Calculated properties

PET-OMAD-S+D3(BJ) (machine-learned potential) gives C₆H₄ClN₃ [P-1] a volume per atom of 10.2 A^3/atom. Experimentally, it has a volume of 10.63 Å³/atom (100 K, diffraction).

HSE06 hybrid DFT predicts that Mn₂PtAl₃ [Pmmm] (uudd state) (remark: doubtful: it includes the strain energy of another functional's geometry) has a ΔE vs. the calculation with initially parallel spins of -66.29 meV per Mn atom.